Simulation summary

Calculations on a sheet of In3GaTe4 (lattice fixed to that of In3GaSe4) with HSE06@PBE (remark: doubtful) yield an ionization energy of 5.14 eV. With optB88-vdW, we obtain for Mn2SbPSe6 [R3] a magnetic moment of 0.80 μ_B/atom. With GFN1-xTB (tight binding), we obtain for PdNi3Si4 [Pm] (uniaxially strained by +1% along [100]) (remark: doubtful: it relaxed to a cell whose proportions differ from the given one's by over 8%) a V/N of 14.4 Å³/atom. With PBEsol, we obtain for LiAg3Pd2H4 [Amm2] (uniaxially strained by +2% along [100]) a DOS within ~0.2 eV of EF of 0.142 states/eV per atom. With PET-OMAD-S (machine-learned potential), we obtain for SrO2 [I4/mmm] a V/N of 13.6 Å³/atom. In experiments on it, the volume is 13.76 Å³/atom (diffraction). Calculations on H4NiO2Cl2 [C2/m] with HSEsol yield a magnetic moment of 0.22 μ_B/atom. Calculations on Ga2AlP2As [P3m1] (uniaxially strained by +2% along [1-100]) with MACE-MPA-0 (machine-learned potential) yield an E_strain of 2.911 meV/atom and a uniaxial tensile stress (negative in compression) of 2.163 GPa. With PBE0, we obtain for Tl4Ga4S3Se5 [P3m1] ((0001) plane strained biaxially by -1%) a calculated band-gap energy of 1.45 eV. With PBE, we obtain for Ge2ZrTiO6 [Amm2] a lowest ω_opt(Γ) (< 0 if imaginary) of -184.6 cm⁻¹, a direction-averaged optical dielectric constant of 5.764 and a polarization-averaged long-wavelength refractive index of 2.401. Calculations on L21 MnNi2Al (uniaxially strained by -3% along [001]) with PBEsol yield a calculated band-gap energy of 0.00 eV. With LDA, we obtain for CdZnAsF [P-6m2] (at 6 GPa) a DOS within ~0.2 eV of EF of 0.137 states/eV per atom. Calculations on GeSi2N4 [Cc] ((010) plane strained biaxially by +1%) with GFN1-xTB (tight binding) yield an E_strain of 2.249 meV/atom and a mean in-plane stress σ∥ (positive = tensile) of 3.331 GPa. Calculations on HgBe3S2Se2 [Pmm2] with LDA (remark: doubtful) yield a reciprocal of the direction-averaged inverse hole effective mass of 0.630 m0. With PBEsol, we obtain for HfZrS4 [Pc] a V/N of 19.3 Å³/atom. With LDA (VWN), we obtain for ZrTiO4 [P-3m1] a calculated smallest direct gap of 2.357 eV. As measured, ZrTiO4 (alloy, Pbcn) has a band gap of 3.65 eV (diffuse reflectance at room temperature). Calculations on Ta3TiSi8 [C222] (+1.2% uniaxial strain along [010]) with PBEsol yield a DOS within ~0.4 eV of EF of 0.315 states/eV per atom, an E_strain of 1.891 meV/atom and a uniaxial tensile stress (negative in compression) of 3.770 GPa. Calculations on MnZnO2 [P3m1] with rigid-ion Morse (force field) (remark: not the ground state) yield a lowest ω_opt(Γ) (< 0 if imaginary) of 67.12 cm⁻¹. With LAK, we obtain for BeAl [P-6m2] (at 12 GPa) a V/N of 11.4 Å³/atom. With PBEsol, we obtain for Na2PtO6 [R-3] (remark: doubtful) a me* of 0.94 m0. Calculations on CsSe2O6 [R-3m] (lattice fixed to that of CsTe2O6) with PBE yield a nearest-neighbor distance averaged over all atoms of 2.094 Å and a ⟨d⟩ from the Se site to its 6 NNs of 2.005 Å. Calculations on GeSiN2O [Cm] (uniaxially strained by -1.5% along [100]) with PBE yield an E_strain of 1.806 meV/atom and a uniaxial tensile stress (negative in compression) of -2.732 GPa. Calculations on CuO [P4_2/mmc] with WC yield a V/N of 10.7 Å³/atom. Experiment gives CuO (C2/c) a volume of 10.13 Å³/atom (diffraction). With PBE, we obtain for Sn2GeSi3N8 [Pm] (remark: doubtful) a formation enthalpy of -0.32 eV per atom. Calculations on VSnSe4 [P2/m] (uniaxially strained by -3% along [010]) with r²SCAN yield a DOS within ~0.4 eV of EF of 0.470 states/eV per atom and a maximum local spin moment of 1.500 μB.